Calculated properties

| crystal | symmetry | case | theory | result | experiment |
|---|---|---|---|---|---|
| GaNH2 | R3m, No. 160 | - | PET-MAD-S 1.6+D3(BJ) (machine-learned potential) | V/N 10.4 Å^3/atom | - |
| gamma-CuTi-type TiAg | - | - | WC | computed energy band gap 0.00 eV | - |
| NOIF4 | I4cm, No. 108 | 3 GPa | r2SCAN+D3(BJ) | V/N 14.3 Å^3/atom | - |
| hexagonal close-packed Rh | - | 4 GPa | r²SCAN | V/N 13.6 Å^3/atom | Rh (Fm-3m) at ambient pressure: volume 13.75 Å³/atom (diffraction) |